Formula	Space group	System	Functional	Remark	Result	measured
ilmenite-type MnTiO3	-	-	SCAN	-	largest spin moment on one atom 4.442 μB	ordered moment = 4.529 μB (for Mn, 5 K, neutron powder diffraction)
CaCoOS	Cmc2_1	+4.5% shear strain between [010] and [100]	HISS	-	largest spin moment on one atom 2.488 μB; energy relative to the unstrained cell 4.350 meV/atom; shear stress 1.798 GPa	unstrained CaCoOS (P63mc): ordered moment = 2.72 μB (for Co, 8 K, neutron powder diffraction)
ZrVI6	P-31m	-	LDA	not the ground state	largest spin moment on one atom 2.025 μB; shear modulus (Hill average) 9.12 GPa; Young's modulus (Hill average) 22.76 GPa; elastic constant C11 24.83 GPa; elastic constant C12 7.15 GPa; elastic constant C13 6.50 GPa	-
ScFeB2O6	R-3	-	PBEsol+SOC	not the ground state	largest spin moment on one atom 4.049 μB; largest orbital moment on one atom, in size 0.018 μB	-
Mn3V2O8	P-1	-	HSE06	-	largest spin moment on one atom 4.336 μB	Mn3V2O8 (Cmce): ordered moment = 3.9 μB (for Mn, 3.04 K, neutron powder diffraction)
Cs2MoF5	P4/mmm	+0.75% biaxial strain in the (001) plane	HSE06	not the ground state	largest spin moment on one atom 1.966 μB; energy relative to the unstrained cell 0.285 meV/atom; mean in-plane stress, positive in tension 0.242 GPa	-
NaGdSe2	R-3m	-	PBEsol+SOC	-	largest spin moment on one atom 6.731 μB; largest orbital moment on one atom, in size 0.044 μB	-
NaMnSb	P4/nmm	-	r²SCAN	-	largest spin moment on one atom 4.402 μB	ordered moment = 4.08 μB (powder, for Mn, 24 K, neutron diffraction)